DFT results

DFT (r2SCAN) predicts that trigonal InSnO3 (P-31m) has a theoretical smallest direct gap of 1.690 eV.
PET-OMat-S (machine-learned potential) predicts that tetragonal ScPdNS (P4/mmm) has an elastic constant C44 of 24.48 GPa and a Poisson's ratio (Hill average) of 0.322.
MACE-MPA-0 (machine-learned potential) predicts that cubic Fe4Ga3Si (Im-3m) has a longitudinal speed of sound in a polycrystal of 5.681 km/s, a transverse speed of sound in a polycrystal of 3.045 km/s and an elastic Debye temperature of 445.3 K.
DFT (PBEsol) gives tetragonal Ba2Sr2Se3Te (I4/mmm) (at 4 GPa) an electron effective mass of 0.33 m_e.
hybrid DFT (HSE06) gives orthorhombic Cd2Pb3S3Se2 (Imm2) a theoretical smallest direct gap of 1.631 eV.
GLLB-SC gives rhombohedral NaLi2Rh3S6 (R-3) (+0.8% uniaxial strain along [0001]) an electron effective mass of 0.61 m_e.
TASK gives monoclinic CaLa2Ni4Ga2 (C2/m) (+2.25% shear strain between [001] and [010]) a density of states within about 0.2 eV of the Fermi level of 0.561 states/eV per atom.
r2SCAN+D3(BJ) gives C10H6Br2AgI4N2 (P-1) (at 1 GPa) a longest distance from Br to its first shell of neighbours of 2.622 Å and a change in volume of -6.911 %.
DFT (PBEsol) predicts that cubic Pb2ScNbO6 has a formation energy of -2.36 eV/atom.
PET-OMat-S (machine-learned potential) predicts that monoclinic FeCoPd4Si10 (C2/m) has a volume of 13.4 Å³/atom.
SevenNet-l3i5 (machine-learned potential) gives trigonal FeCoPd2 (P3m1) a lowest optical phonon at the zone centre (negative if imaginary) of 39.69 cm⁻¹.
DFT (PBEsol) gives orthorhombic La4TiZrO10 (Amm2) a median energy of the optical transitions of 7.602 eV.
DFT (PBEsol) predicts that orthorhombic Mn5Rh (Amm2) has a density of states within about 0.2 eV of the Fermi level of 1.216 states/eV per atom.
DFT (PBEsol) predicts that hexagonal CaCuAs (P6_3/mmc) has a density of states within about 0.2 eV of the Fermi level of 0.142 states/eV per atom.
MN12-SX predicts that trigonal BaLaO6I (P312) (on the lattice of BaLuO6I) has a theoretical smallest direct gap of 4.047 eV.
As measured, C4H4Cl2HgN2O (P21/c) at ambient pressure has a volume of 13.60 Å³/atom (295 K, diffraction). rVV10 predicts that C4H4Cl2HgN2O (P21/c) (at 1.5 GPa) has a volume of 12.3 Å³/atom.
DFT (r2SCAN) predicts that orthorhombic CoCu2Al2 (Imm2) has a density of states within about 0.2 eV of the Fermi level of 0.409 states/eV per atom.
DFT (r2SCAN) gives monoclinic Hf3PdSi3 (C2/m) a density of 10.34 g/cm³, a mean distance to the nearest neighbour of 2.520 Å, a lattice constant a of 10.04 Å, a lattice constant b of 3.866 Å, a lattice constant c of 12.78 Å and a β of the conventional cell of 110.0 °.
OFR2 predicts that tetragonal La3Au2 (P4/mbm) has a density of states within about 0.2 eV of the Fermi level of 1.108 states/eV per atom and an energy relative to the I4/mmm structure of -36.65 meV/atom.
N12-SX predicts that C8H6N2O2Se4 (P-1) (+0.8% biaxial strain in the (100) plane) has a theoretical band gap of 1.33 eV.
DFT (r2SCAN) gives orthorhombic InGa6As5Sb2 (Imm2) a volume of 25.2 Å³/atom.
DFT (r2SCAN) gives Ca2YO3 (P-3m1) a density of 4.378 g/cm³, a mean distance to the nearest neighbour of 2.386 Å, a lattice constant a of 3.372 Å, a lattice constant c of 8.360 Å and a mean distance from the O site to its 6 nearest neighbours of 2.394 Å.
DFT (r2SCAN) gives monoclinic Sc2Zr2Se3S3 (Pm) (remark: doubtful) a density of states within about 0.2 eV of the Fermi level of 0.266 states/eV per atom.
Measurements on unstrained Fe2O3 (R-3c) find a volume of 10.06 Å³/atom (diffraction). DFT (PBEsol) gives post-perovskite Fe2O3 (Cmcm) (-1.6% biaxial strain in the (001) plane) (remark: doubtful) a volume of 8.4 Å³/atom.
MACE-MPA-0 (machine-learned potential) gives tetragonal WFeIr2 (P4/mmm) an elastic constant C44 of 199.7 GPa, a Poisson's ratio (Hill average) of 0.243, a longitudinal speed of sound in a polycrystal of 5.545 km/s, a transverse speed of sound in a polycrystal of 3.231 km/s and an elastic Debye temperature of 443.3 K.
LAK predicts that rhombohedral LaSn2BiO6 (R-3) has a theoretical band gap of 1.56 eV.
DFT (r2SCAN) gives tetragonal MoMn3Pd12 (P4/mmm) (at 1.5 GPa) a density of states within about 0.4 eV of the Fermi level of 0.685 states/eV per atom, a spin polarisation near the Fermi level of 0.34 % and a largest spin moment on one atom of 4.135 μB.
PBEsol+DMFT gives tetragonal FeRhPt (I4mm) (remark: not the ground state) a largest lasting moment of a d shell in the paramagnet of 2.245 μB and a largest instantaneous moment of a d shell of 2.635 μB.
DFT (PBEsol) predicts that orthorhombic FeRuN4 (P2_12_12) has a theoretical band gap of 0.00 eV.
r2SCAN+rVV10 predicts that TaSnPtS6 (P3m1) has a formation energy of -0.75 eV/atom.
DFT (PBEsol) gives Ba3Fe2GeO9 (P-3m1) a formation energy of -2.08 eV/atom.
MACE-MPA-0 (machine-learned potential) predicts that tetragonal Zr2VAu (P4/mmm) has a formation energy of -0.22 eV/atom.